Formula  Space group  Theory  Volume [Å³/atom]  measured
CeCoIn5  P4/mmm  r2SCAN0  23.9  volume 22.80 Å³/atom (diffraction)
L12 Al$_3$U  -  revPBE  19.8  volume 19.23 Å³/atom (diffraction)
cubic Rb$_2$S  -  DFT-r2SCAN  39.4  volume 37.31 Å³/atom (diffraction)
alpha-Fe  -  AM05  10.8  volume 11.78 Å³/atom (diffraction)
rocksalt SnTe  -  revPBE  33.8  volume 31.55 Å³/atom (diffraction)
C14 Fe$_2$Sc  P6$_3$/mmc, No. 194  PBE0  15.6  Fe2Sc (Fd-3m): volume 14.53 Å³/atom (diffraction)
rocksalt EuO  -  HSE06+D3  16.1  volume 17.01 Å³/atom (diffraction)
CuSO4  Pnma  optB86b-vdW  11.4  volume 11.36 Å³/atom (diffraction)
LuNi  Pnma, No. 62  r2SCANh  18.5  -
GdPt2  Fd-3m  DFT-r2SCAN  19.0  volume 18.54 Å³/atom (diffraction)
C14 ScMn2  P63/mmc  SCAN  16.3  -
AsNaS$_2$  P2$_1$/c, No. 14  rev-vdW-DF2  23.1  volume 23.13 Å³/atom (diffraction)
TmAu2  I4/mmm  revPBE  21.0  volume 19.69 Å³/atom (diffraction)
O$_4$SiZn$_2$  R-3, No. 148  MS2  12.4  volume 12.52 Å³/atom (diffraction)
B$_3$Ca$_5$FO$_9$  Cm, No. 8  HSEsol  12.3  volume 12.59 Å³/atom (diffraction)
CdCs$_2$Se$_8$Sn$_3$  P2$_1$2$_1$2$_1$, No. 19  HSE06+D3  31.9  volume 33.44 Å³/atom (293 K, diffraction)